Calculated properties

PET-OMAD-S (machine-learned potential) run on CuPt-ordered GaP0.5As0.5 finished: mean atomic volume = 21 Å³/atom
PBE+D3(BJ) run on WMo2S6 (space group Cm) finished: mean atomic volume = 17 Å³/atom
DFT (PBEsol) run on ZnGeN2 (space group R3m, no. 160) finished: mean atomic volume = 12 Å³/atom [experiment: ZnGeN2 (Pna21): volume 11.40 Å³/atom (diffraction)]
MACE-MPA-0 (machine-learned potential) run on cubic BaZrO3 (space group Pm-3m, no. 221) finished: mean atomic volume = 15 Å³/atom [experiment: volume 14.73 Å³/atom (diffraction)]
r2SCAN meta-GGA run on CsCl-type RuSi (space group Pm-3m) finished: mean atomic volume = 12 Å³/atom
SevenNet-l3i5+D3(BJ) (machine-learned potential) run on cubic perovskite RbCaCl3 finished: mean atomic volume = 31 Å³/atom
DFT (PBE) run on ZrGeO4 (space group I-4m2, no. 119) finished: mean atomic volume = 13 Å³/atom [experiment: ZrGeO4 (I41/a): volume 10.41 Å³/atom (diffraction)]
WC run on MgSiO3 (space group C2/m, no. 12) finished: mean atomic volume = 9 Å³/atom [experiment: MgSiO3 (Pbca): volume 10.40 Å³/atom (diffraction)]
SevenNet-l3i5 (machine-learned potential) run on Ag4OF (space group P2/m, no. 10) finished: mean atomic volume = 15 Å³/atom
DFT-LDA run on K2SBr3I3 (space group R3m, no. 160) finished: mean atomic volume = 32 Å³/atom
SevenNet-l3i5 (machine-learned potential) run on TiTaNi2Al4 (space group Pmm2, no. 25) finished: mean atomic volume = 14 Å³/atom
DFT (PBEsol) run on ordered GaP0.4As0.6 (space group Imm2, no. 44) finished: mean atomic volume = 22 Å³/atom
GFN1-xTB (tight binding) run on ordered Si0.5Ge0.5 (space group Pm, no. 6) finished: mean atomic volume = 23 Å³/atom
DFT (PBEsol) run on AlInS3 (space group R3c, no. 161) finished: mean atomic volume = 19 Å³/atom
DFT (PBE) run on ordered In0.25Ga0.75N (space group P-43m, no. 215) finished: mean atomic volume = 13 Å³/atom
DFT (PBE) run on monoclinic ZrO2 (space group P21/c) finished: mean atomic volume = 12 Å³/atom [experiment: volume 11.70 Å³/atom (diffraction)]